Calculations on ZrMoNi11 (Imm2, no. 44) with PBE yield an energy of formation of -0.13 eV per atom.
With PBE, we obtain for B20-type MnGe (+1.5% biaxial strain in the (001) plane, other dimensions held) a net moment of 1.02 μB per atom. Measurements on unstrained MnGe (B20, P213) find a saturation moment per atom of 0.95 μB (in a saturating field, 5 K, approximate; field-induced technical saturation above about 13 T, helimagnet, magnetization curves).
Calculations on an isolated sheet of VS2 (+1.5% uniaxial strain along a shortest lattice vector) with PBE yield a largest spin moment on one atom of 0.943 μB, an energy relative to the unstrained cell of 1.797 meV/atom and a uniaxial stress, positive in tension of 1.329 N/m.
With PBE+D3(BJ), we obtain for Mg2Zn3O5 (Imm2, no. 44) (+1% uniaxial strain along [100]) a mean electron mass of 0.25 electron masses.
With PBEsol, we obtain for L10 NiFe (P4/mmm) (at 3 GPa) a lattice constant a of 2.453 Å, a lattice constant c of 3.523 Å, a density of 8.976 g/cm³, a mean distance to the nearest neighbour of 2.453 Å, a shortest distance from Ni to its first shell of neighbours of 2.453 Å and a longest distance from Ni to its first shell of neighbours of 2.472 Å. When NiFe (tetrataenite, P4/mmm) at ambient pressure is measured, a = 2.533, c = 3.582 Å (X-ray diffraction) and the density is 8.28 g/cm³.
Calculations on Pb3Si4Ge7 (Cm) with PBEsol yield a density of 5.863 g/cm³, a mean distance to the nearest neighbour of 2.468 Å, a lattice constant a of 18.09 Å, a lattice constant b of 4.110 Å, a lattice constant c of 10.21 Å and a β of the conventional cell of 112.1 °.
Calculations on Pt4S3Se3Te2 (Pm) (+4.5% uniaxial strain along [100], other dimensions held) with vdW-DF-C09 (remark: doubtful) yield a density of states within about 0.4 eV of the Fermi level of 0.252 states/eV per atom.
With PBE, we obtain for GaAlO3 (R-3c, no. 167) a hole mass (harmonic mean over directions) of 0.772 m_e.
Calculations on Ba6GeN2Te (P-6m2, no. 187) (+0.5% biaxial strain in the (0001) plane) with PET-MAD-S 1.6 (machine-learned potential) yield an energy relative to the unstrained cell of 0.343 meV/atom and a mean in-plane stress, positive in tension of 0.336 GPa.
Calculations on HfTiN2 (P-6m2, no. 187) with r2SCAN (remark: doubtful) yield an energy of formation of -1.88 eV per atom.
With LDA, we obtain for HfPtSe3Te (P3m1, no. 156) (+2% biaxial strain in the (0001) plane) a density of states within about 0.2 eV of the Fermi level of 0.216 states/eV per atom.
With PBE+D3, we obtain for otavite (CdCO3) (R-3c, no. 167) (-3.6% biaxial strain in the (10-10) plane) a volume of 11.4 Å³ per atom. In the lab, unstrained CdCO3 (R-3c) shows a volume of 11.39 Å³/atom (diffraction).
With PW91, we obtain for Na3Cl2Br (I4/mmm, no. 139) (remark: without LO-TO splitting) a top optical phonon of 176 cm⁻¹.
With PBEsol, we obtain for SrAl2SnO6 (R32, no. 155) a mean electron mass of 0.25 electron masses.
With PET-OMat-S (machine-learned potential), we obtain for Y3GaAl2N6 (P3m1) a volume of 14.6 Å³ per atom.
Calculations on 2H delafossite CuInO2 with PET-OMat-S (machine-learned potential) yield a lowest optical phonon at the zone centre (negative if imaginary) of 41.48 cm⁻¹.
With r2SCAN, we obtain for HfSnTe2Se2 (C2, no. 5) (+0.75% uniaxial strain along [100]) (remark: doubtful) a hole mass (harmonic mean over directions) of 0.703 m_e.
Calculations on RuRh (C2, no. 5) (at 12 GPa) with PBEsol yield a volume of 13.0 Å³ per atom.
With PBEsol, we obtain for EuZn3 (Fm-3m, no. 225) an energy of formation of -0.22 eV per atom.
With PW91, we obtain for HfNbO4 (Pmmn, no. 59) a volume of 11.0 Å³ per atom.
With rev-vdW-DF2, we obtain for an isolated sheet of WReS3Se (+3% uniaxial strain in its plane, at right angles to a shortest lattice vector, other dimensions held) (remark: doubtful: the cell may not be fully relaxed) a density of states within about 0.2 eV of the Fermi level of 0.848 states/eV per atom.
With PBEsol, we obtain for NaBaCeAsO6 (F-43m, no. 216) (-1.5% biaxial strain in the (001) plane) (remark: without LO-TO splitting) a top optical phonon of 785 cm⁻¹.
Calculations on SrAgAs (P63/mmc, no. 194) (-1.2% uniaxial strain along [1-100]) with LDA yield a mean transverse strain of 0.392 %.
With CHGNet 0.3.0 (machine-learned potential), we obtain for SnGeO4 (Cmmm) (+2% biaxial strain in the (001) plane) an energy relative to the unstrained cell of 6.921 meV/atom and a mean in-plane stress, positive in tension of 4.696 GPa.
With GW (G0W0 from PBE), we obtain for cubic BaZrO3 (Pm-3m, no. 221) (on the lattice of PbZrO3) a theoretical band gap of 4.75 eV. Experimentally, unstrained BaZrO3 (cubic perovskite, Pm-3m) has a band gap of 4.76 eV (UV-visible transmittance).
Calculations on TaVFe (Amm2, no. 38) with PBE yield a largest spin moment on one atom of 1.160 μB.
With MACE-MPA-0+D3(BJ) (machine-learned potential), we obtain for Cu2InGaO4 (P-3m1, no. 164) a shear modulus (Hill average) of 42.47 GPa, a Young's modulus (Hill average) of 115.1 GPa, an elastic constant C11 of 176.7 GPa, an elastic constant C12 of 81.99 GPa, an elastic constant C13 of 94.37 GPa and an elastic constant C33 of 360.4 GPa.
With PBEsol, we obtain for ZrTiCN (P4/mmm, no. 123) an elastic Debye temperature of 806.7 K.
With rSCAN, we obtain for SnSi2C3 (Cm, no. 8) (on the lattice of GeSi2C3) a density of states within about 0.4 eV of the Fermi level of 0.291 states/eV per atom.
With MEAM (force field), we obtain for PtNi3 (C2/m, no. 12) (+2% uniaxial strain along [010], other dimensions held) an energy relative to the unstrained cell of 5.090 meV/atom and a uniaxial stress, positive in tension of 6.465 GPa.
With PBE, we obtain for Mo3Si (Pm-3n, no. 223) (on the lattice of Cr3Si) a density of states within about 0.2 eV of the Fermi level of 0.355 states/eV per atom.
Calculations on TbNi3Al9 (R32) with PBE yield a lattice constant a of 7.288 Å and a lattice constant c of 27.45 Å.